Computed values

compound & symmetry & experiment & theory & remark & result \\
\hline
Tl₂CdAs₂Te₅ & #160 & - & r2SCANh & - & calculated least direct gap 0.89 eV; density 7.12 g/cm³ \\
LuCuO₂ & #194 & - & HSE06 & - & calculated least direct gap 4.13 eV \\
Au2O(SeO3)2 & Pba2 & - & HSE06 & - & calculated least direct gap 2.59 eV; calculated band gap with spin-orbit coupling 2.44 eV \\
arsenopyrite-type RuSbTe & - & band gap 0.5 eV, band gap 0.5 eV (thermal gap, from data above 500 K, resistivity vs temperature) & HSE06 & - & calculated least direct gap 1.27 eV; calculated band gap with spin-orbit coupling 1.09 eV \\
GeICl & P63mc & - & HSE06 & - & calculated least direct gap 3.14 eV \\
SmInO₃ & #185 & SmInO3 (orthorhombic perovskite, Pnma): band gap 4.12 eV (ceramic, diffuse reflectance spectroscopy) & HSE06 & 4f levels left out & calculated least direct gap 3.80 eV \\
PtAsP & #198 & - & r2SCAN & - & calculated least direct gap 1.46 eV \\
SrIn₂As₂ & #194 & - & HSE06 & - & calculated least direct gap 0.18 eV; density 5.44 g/cm³ \\
CuInGeSiAs₄ & #82 & - & HSE06 & - & calculated least direct gap 0.94 eV \\
Ca(OH)F & #62 & - & HSE06 & - & calculated least direct gap 6.68 eV \\
Sr₂CaPbO₄ & #42 & - & HSE06 & - & calculated least direct gap 3.35 eV \\
Li3AcBi2 & P-3m1 & - & HSE06 & - & calculated least direct gap 1.17 eV \\